First-principles data

PbCu2O2 in C2/c; HSE06 hybrid DFT; computed Eg^dir: 1.72 eV; vs experiment: band gap 1.7 eV (powder, optical measurement)
PSe in P2₁/c, (1 0 1̄) face; r2SCAN+rVV10; specific surface energy: 0.14 J m-2
B2 RhMg, (3 1 0) face; r2SCAN meta-GGA; electron work function: 3.83 eV
stannite-type InZn₂CuS₄; HSE06 hybrid DFT; computed bandgap energy: 2.09 eV